Computed values

## Sn<sub>6</sub>Se<sub>5</sub> (space group C2/m, no. 12), (10-1) surface
r2SCAN+rVV10 results
work function φ: 4.03 eV

## SrZnO<sub>2</sub> (space group Pnma, no. 62), (102) surface
r2SCAN+rVV10 results
surface energy σ: 1.35 J m-2

## Sc<sub>6</sub>FeCu<sub>5</sub> (space group Immm, no. 71)
Meep, on r2SCAN results
contrast for dense lines and spaces on the mask: 93.7 %
mask's best-focus shift between two pitches: 8.6 nm

## Sr2ZnGe2OS6 (space group P-421m), (201) surface
r2SCAN+rVV10 results
surface energy σ: 0.67 J m-2

## GaZr3N2 (space group P63/mmc), (10-12) surface
r2SCAN meta-GGA results
surface energy σ: 1.73 J m-2

## ScFeSi (space group Pnma)
r2SCAN meta-GGA results
formation energy: -0.61 eV atom⁻¹

## Y<sub>4</sub>CdS<sub>2</sub> (space group Cmcm, no. 63)
Meep, on r2SCAN results
wire-grid PER at 365 nm: 14.5 dB
transmission of the wire grid at 365 nm: 63 %

## Ag<sub>6</sub>Zn<sub>7</sub> (space group I4/mmm, no. 139)
DFT (PBEsol) results
atomic volume: 15.0 A^3/atom

## Y4As3 (space group R-3m)
r2SCAN+D4 results
formation energy: -1.51 eV atom⁻¹

## rocksalt TaC (space group Fm-3m, no. 225)
DFT (PBEsol) results
ρ<sub>ph</sub>(300 K) along the most conductive axis: 14.77 μΩ-cm
electrical resistivity anisotropy ratio (max/min): 1.00
phonon-limited electrical resistivity at 77 K from the Ziman formula: 2.20 μΩ-cm
temperature coefficient of the phonon-limited resistivity at 300 K: 0.400 % per K
Drude scattering time τ at 300 K: 4.8 fs
DFT-PBEsol intraband plasma frequency: 8.30 eV
experiment: plasma energy = 7.9 eV (fit to optical phase data)

## TaIBr<sub>4</sub> (space group P-1, no. 2)
r2SCAN meta-GGA results
net magnetization: 0.00 μB per atom

## Si2Se (space group Pmmn)
r2SCAN+rVV10 results
atomic volume: 22.1 A^3/atom

## AgZnInSe<sub>3</sub> (space group Cm, no. 8)
strained cells' levels (r2SCAN, without spin-orbit coupling) results
deformation potential Ξ of the conduction band: 4.6 eV

## Al2S3 (space group R-3m)
HSE06+D3 results
calculated VBM–CBM gap: 1.78 eV
experiment: Al2S3 (P61): band gap = 4.1 eV

## Ti5Nb2O14 (space group Cmmm)
HSEsol results
remark: the magnetic order is undecided
net magnetization: 0.00 μB per atom

## Co<sub>2</sub>GaGe (space group Fm-3m, no. 225)
r2SCAN meta-GGA results
modulus of rigidity: 56 GPa
modulus of elasticity: 152 GPa